A sheet of SiH (P-3m1) (thickness 1 layer) was studied in r2SCAN+D3(BJ), where its ionisation energy equals 5.28 eV.
Vac(B)^{0} in GaBP2 (R3m) (+1.6% biaxial strain in the (0001) plane (cubic {111}), 28-atom supercell) was studied in DFT (PBE) (remark: doubtful: the moment doesn't fit the electron count, so bands are partly filled on this k-mesh), where its calculated maximum bandgap in the neighbourhood of the Fermi energy equals 0.682 eV and its calculated energy gap between occupied and unoccupied states equals 0.000 eV.
Within SCAN, a neutral As vacancy (5-fold site) in Zr2As3Se (P4mm) (24-atom cell) is found to have a density of states N(E) averaged over approximately EF ± 0.4 eV of 0.306 states/eV per atom.
Sc(Ti) in C54-TiSi2 (-3% biaxial strain in the (010) plane, 1/12 doping) was studied in DFT (PBE), where its lattice constant a equals 4.663 Å, its b-axis length equals 8.302 Å, its c lattice constant equals 8.359 Å, its average distance from the impurity site to the 10 nearest atoms equals 2.677 Å and its ΔV_atom/V_atom equals 0.569 %.
Li12Hg3Ag (Pm-3m) was studied in PBE+D3 (remark: doubtful: it includes the strain energy of another functional's geometry), where its alloy formation enthalpy from the Fm-3m parent compounds HgLi3 and AgLi3 equals 1.149 meV atom⁻¹.
Hf3TiSSe7 (Cm) was studied in DFT (PBE) (remark: doubtful: the gap is so narrow that the bands may be crossed or inverted), where its calculated VBM–CBM gap equals 0.03 eV.
Within WC, MoNbS4 (P-6m2) (+3% biaxial strain in the (0001) plane) (remark: doubtful) is found to have a density of states N(E) averaged over approximately EF ± 0.4 eV of 0.377 states/eV per atom.
Within SCAN, CdZn3O4 (R3m) is found to have a calculated maximum bandgap in the neighbourhood of the Fermi energy of 0.425 eV and a calculated energy gap between occupied and unoccupied states of 0.425 eV. Experimentally, CdZn3O4 (alloy, P63mc) has a band gap of 2.46 eV (film, near-band-edge luminescence).
Within r2SCAN meta-GGA, a (001) slab of monoclinic Ag2CO3 (15.0 Å slab) is found to have an E_vac − E_CBM of 5.27 eV.
Within HSE03, a sheet of ordered Sn0.75Ge0.25Se2 (P-3m1) (2-layer stack) is found to have an ionisation energy of 6.24 eV.
A (11-20) slab of WTaN2 (P-6m2) (8.7 Å slab) was studied in DFT (PBE), where its E_vac − EF equals 4.47 eV.
ZnGe2O5 (Cmcm) was studied in DFT (PBE), where its me* equals 0.22 m_0.